Calculated properties

According to DFT-PBEsol, In_Ag in W4Ag (I4/mmm) (on 1 of 5 sublattice sites) has a density of states within about 0.4 eV of the Fermi level of 0.758 states/eV per atom. According to DFT-PBE, the (111) surface of HgAg3 (Pm-3m) (4.7 Å film) has a density of states within about 0.2 eV of the Fermi level of 0.395 states/eV per atom. According to DFT-PBE, the (110) surface of Pb5S2Se3 (C2/m) (12.3 Å film) has a calculated band gap of 0.90 eV. At the DFT-r2SCAN level, a sheet of TaNb3C2S4 shows a density of states within about 0.4 eV of the Fermi level of 0.278 states/eV per atom and an energy of mixing from Nb2CS2 and Ta2CS2 as such sheets of -2.641 meV/atom. At the DFT-HSE06 level, LiSbTe2 (11-20) (R-3m) (slab thickness = 8.5 Å) shows a calculated band gap of 1.06 eV. According to rev-vdW-DF2, a freestanding sheet of tungstenite (tungsten disulfide) (P63/mmc) (number of layers: 2) has an electron affinity of 4.14 eV. As measured, WS2 (R3m) has an electron affinity of 3.62 eV (film, 1 layer, inverse photoemission with UPS). According to DFT-PBE, the (100) surface of Pb5Se3Te2 (C2/m) (12.7 Å film) has an electron affinity of 3.81 eV. At the DFT-PBE level, H_i^0 in ordered Ta0.8Nb0.2C (C2/m) (supercell size: 30 atoms) shows a density of states within about 0.4 eV of the Fermi level of 0.307 states/eV per atom. According to DFT-PBEsol, N_i^0 in SnGe3Si2N8 (Pm) (supercell size: 28 atoms) has a net spin moment of the cell of 1 μB and a largest spin moment on one atom of 0.233 μB. At the DFT-PBEsol level, the (100) surface of Nb5V2 (C2/m) (4.6 Å film) shows a work function of 3.86 eV. At the DFT-PBEsol level, the (11-20) facet of millerite (nickel(II) sulfide) (R3m) (slab thickness = 14.1 Å) shows a work function of 5.25 eV. According to DFT-PBE, ZrTiMoN3 (Pm) has a density of states within about 0.4 eV of the Fermi level of 0.373 states/eV per atom. At the r2SCAN+D3(BJ) level, InGa5As6 (P31m) shows a calculated widest gap near the Fermi level of 0.751 eV and a calculated gap between filled and empty levels of 0.751 eV. At the DFT-PBEsol level, Ag3In2Sn (P4/mmm) shows a density of states within about 0.4 eV of the Fermi level of 0.352 states/eV per atom. According to HSE06@PBE, zincblende boron phosphide (110) (F-43m) (slab thickness = 20.9 Å) has an ionization potential of 5.90 eV. At the r2SCAN+D3(BJ)-ATM level, Se_Sb in Al4P2AsSb (R3m) (on 1 of 4 sublattice sites) (remark: doubtful) shows a net spin moment of the cell of 0.234 μB and a largest spin moment on one atom of 0.015 μB. At the DFT-PBEsol level, a neutral N vacancy (site 1 of 4) in Ga3AlN4 (Pm) (32-atom cell, from the pure elements) shows a defect formation energy of 4.90 eV. According to DFT-r2SCAN, Cl_O in KBe2BO3F2 (R32) (on 1 of 12 sublattice sites) has a net spin moment of the cell of 1 μB and a largest spin moment on one atom of 0.122 μB. At the vdW-DF-cx level, YPt5 (P6/mmm) shows a density of states within about 0.4 eV of the Fermi level of 0.668 states/eV per atom. According to DFT-r2SCAN, a neutral Se-on-Te antisite (next to 1 Cd and 3 Hg) in CdHg2SeTe2 (P3m1) (24-atom cell) has a mean outward shift of the defect site's first shell of neighbours of -0.116 Å and a largest shift of a host atom of 0.157 Å. At the PBE+D3(BJ) level, α-quartz silica (10-10) (P3221) (slab thickness = 11.4 Å) (remark: doubtful: the cell's symmetry or starting geometry may have kept it from a lower structure) shows an ionization potential of 7.37 eV. Measurements on SiO2 (amorphous) find an ionisation energy of 9.4 eV. At the PBE+D3(BJ) level, a freestanding sheet of MoReS3Se (Pmn21) (1L nanosheet) shows an energy of formation of -0.52 eV per atom. At the MACE-MPA-0 (machine-learned potential) level, CdInGaSe4 (P222) shows a transverse speed of sound in a polycrystal of 1.751 km/s and an elastic Debye temperature of 189.2 K. At the DFT-PBEsol level, a neutral C-on-Ge antisite (next to 4 C) in GeSiC (P3m1) (24-atom cell) shows a mean outward shift of the defect site's first shell of neighbours of -0.374 Å and a largest shift of a host atom of 0.395 Å. At the LAK level, Nb_Ti in cubic strontium titanate (Pm-3m) (on 1 of 8 sublattice sites) (remark: doubtful) shows a net spin moment of the cell of 0.010 μB and a largest spin moment on one atom of 0.003 μB. According to LDA (VWN), a sheet of ZrSSe (P-3m1) (4 layers) has a calculated smallest direct gap of 1.086 eV. At the MEAM (force field) level, L11 NiCu (10-10) (slab thickness = 5.8 Å) shows a surface energy of 1.59 J/m². At the DFT-PBE level, HfTi2N3 (I4/mmm) shows a density of states within about 0.4 eV of the Fermi level of 0.385 states/eV per atom. According to DFT-PBEsol, KCu3O2 (R-3m) has a highest zone-centre vibration of the computed cell of 661.9 cm⁻¹. At the DFT (LDA) level, Si_i^0 in ordered Sn0.125Si0.375Ge0.5 (P3m1) (supercell size: 32 atoms) shows a density of states within about 0.4 eV of the Fermi level of 0.144 states/eV per atom. According to LAK, a freestanding sheet of GST124 (R3m) (number of layers: 2) (remark: doubtful) has an electron affinity of 5.11 eV. According to MACE-MPA-0 (machine-learned potential), LaYTaNbO8 (P2) has a bulk modulus of 137 GPa.